Zn₂IrLi (Fm3̄m, #225) by GGA-PBE => cell volume per atom 13.8 Å³/atom
Ti₂CSn MAX phase by GGA-PBE => cell volume per atom 15.1 Å³/atom
SnHgSeTe (Pmm2), +1.5% uniaxial strain along [010] by PBE+SOC => cell volume per atom 30.0 Å³/atom
Ga (Cmce), -4.5% biaxial strain in the (001) plane by PET-OMAD-S (machine-learned potential) => cell volume per atom 18.2 Å³/atom; vs experiment: unstrained Ga (Cmce): volume 19.59 Å³/atom (diffraction)
NaLiH2 (P4/mmm), +1% biaxial strain in the (001) plane by PBE+D3(BJ) => cell volume per atom 10.7 Å³/atom
Ti₂CaSrO₆ (Imm2, #44) by r²SCAN => cell volume per atom 11.6 Å³/atom
AlMoN2 (R-3m) by PET-OMAD-S (machine-learned potential) => cell volume per atom 9.0 Å³/atom
Hg2Zn3S3Se2 (R3m) by DFT-LDA => cell volume per atom 22.2 Å³/atom